First-principles data

r2SCAN gives the point defect Lu<sub>Pt</sub> in PtS (platinum(II) sulfide) in #131 (1 of 16 replaced) a unit-cell parameter a of 3.517 Å, a lattice parameter c of 6.170 Å, a ⟨d⟩ from the doped site to its 4 NNs of 2.603 Å and a per-atom volume change ΔV/V<sub>0</sub> of 2.207 %. HSE12s gives a neutral Al vacancy in Y3MnAl3Ge2 in P-62m (27-atom cell) (remark: not the ground state) a density of states N(E) averaged over approximately E<sub>F</sub> ± 0.4 eV of 0.358 states/eV per atom, a spin polarization near the Fermi level of -3.90 %, a net spin magnetic moment per cell of 10.69 Bohr magnetons and a largest atomic spin magnetic moment of 4.280 Bohr magnetons. r2SCAN predicts that Al<sub>2</sub>C in #164 has a density of states N(E) averaged over approximately E<sub>F</sub> ± 0.2 eV of 0.137 states/eV per atom. LDA predicts that a neutral Nb vacancy in PtNb2S4Se2 in C2/m (27-atom cell) has a density of states N(E) averaged over approximately E<sub>F</sub> ± 0.4 eV of 0.270 states/eV per atom. HISS predicts that a (010)-oriented BaCu<sub>2</sub>Se<sub>2</sub> surface in #62 (film 8.3 angstroms in thickness) has a computed electronic band gap of 2.17 eV. As measured, bulk BaCu2Se2 (Pnma) has a band gap of 1.63 eV (diffuse reflectance). r2SCAN predicts that the point defect As<sub>In</sub> (site 1 of 2) in bixbyite indium oxide (1 of 16 replaced) has a computed maximum gap around the Fermi energy of 1.178 eV and a computed HOMO-LUMO gap of 1.178 eV. In experiments on undoped In2O3 (cubic, Ia-3), the band gap is 2.8 eV. HSE06 gives the point defect La<sub>Ca</sub> (q = 0) in BaCa<sub>2</sub>LaAg<sub>4</sub> in #166 (supercell size: 32 atoms, reference: pure elements) (remark: doubtful: it includes the strain energy of another functional's geometry) a ΔE<sub>f</sub> of 0.20 eV. r2SCAN+D3(BJ) gives an antimony-for-sulfur substitution (site 6 of 6) in HfZrTiS6 in P3m1 (1 out of 24) (remark: doubtful: the moment doesn't fit the electron count, so bands are partly filled on this k-mesh) a net spin magnetic moment per cell of 0.556 Bohr magnetons and a largest atomic spin magnetic moment of 0.185 Bohr magnetons. PBEsol gives the point defect He<sub>i</sub> (q = 0) in Ta<sub>4</sub>NiAl in #124 (supercell size: 24 atoms, reference: pure elements) a ΔE<sub>f</sub> of 3.38 eV. HISS gives Ru substituting for Sn in Ta3Sn in Pm-3n (1 in 8) a density of states N(E) averaged over approximately E<sub>F</sub> ± 0.4 eV of 0.685 states/eV per atom. v2-sregTM predicts that the point defect Vac<sub>Au</sub> (q = 0) in PtAu<sub>2</sub>Zn in #123 (32 atoms per supercell) has a density of states N(E) averaged over approximately E<sub>F</sub> ± 0.4 eV of 0.218 states/eV per atom. WC gives a film with its surfaces parallel to the (100) planes of Ta<sub>4</sub>Mo (thickness ≈ 11 Å, indexed as {210} in the underlying cubic cell, Zr substituted for the outermost Ta) a density of states N(E) averaged over approximately E<sub>F</sub> ± 0.2 eV of 1.174 states/eV per atom. HSE12s predicts that the point defect Vac<sub>Te</sub> (q = 0) (next to 1 Cd and 3 Hg) in Cd<sub>2</sub>Hg<sub>4</sub>Se<sub>3</sub>Te<sub>3</sub> in #8 (36 atoms per supercell) has a computed maximum gap around the Fermi energy of 1.105 eV and a computed HOMO-LUMO gap of 1.105 eV. rMS-RPBEl predicts that Zr2MoSi6 in C222 has a density of states N(E) averaged over approximately E<sub>F</sub> ± 0.4 eV of 0.279 states/eV per atom. r2SCAN gives the point defect Vac<sub>Te</sub> (q = 0) in AgInTe<sub>2</sub> (silver indium telluride) in #115 (32 atoms per supercell) a computed maximum gap around the Fermi energy of 0.381 eV and a computed HOMO-LUMO gap of 0.381 eV. As measured, undoped AgInTe2 (chalcopyrite, I-42d) has a band gap of 0.95 eV. HSE06 predicts that the point defect Vac<sub>W</sub> (q = 0) (site 2 of 2) in W<sub>4</sub>Mo<sub>3</sub> in #12 (28 atoms per supercell) has a density of states N(E) averaged over approximately E<sub>F</sub> ± 0.4 eV of 0.422 states/eV per atom. r2SCAN+rVV10 gives the point defect Vac<sub>C</sub> (q = 0) (site 1 of 3) in Zr<sub>8</sub>C<sub>4</sub>O in #115 (supercell size: 26 atoms, reference: pure elements) a ΔE<sub>f</sub> of 2.46 eV. optB86b-vdW gives the point defect C<sub>i</sub> (q = 0) in CaMgCu in #129 (48 atoms per supercell) a density of states N(E) averaged over approximately E<sub>F</sub> ± 0.4 eV of 0.586 states/eV per atom. PBEsol gives a (100)-oriented Pd<sub>7</sub>ZnSb<sub>2</sub>As<sub>2</sub> surface in #139 (film 8.0 angstroms in thickness) a surface energy per unit area of 1.04 J m-2. r2SCAN gives a neutral Li interstitial in La2Y3LuO9 in P3m1 (45-atom cell, from the pure elements) a ΔE<sub>f</sub> of 1.78 eV. HSE06 predicts that Be<sub>2</sub>Sn<sub>2</sub>P<sub>3</sub>Bi in #1 has a computed electronic band gap of 0.69 eV. HSE06 predicts that the point defect Vac<sub>Zn</sub> (q = 0) in ZnCN<sub>2</sub> (zinc cyanamide) in #166 (supercell size: 32 atoms, reference: pure elements) (remark: doubtful: it includes the strain energy of another functional's geometry) has a ΔE<sub>f</sub> of 4.79 eV. HSE06 predicts that the (11-20) surface of Zr2TiNbN4 in P-6m2 (4.6 Å film) has a computed electronic band gap of 0.00 eV. HSE06 gives a (010)-oriented LaCu<sub>2</sub>F<sub>6</sub> surface in #12 (film 8.1 angstroms in thickness) an ionization potential of 5.43 eV.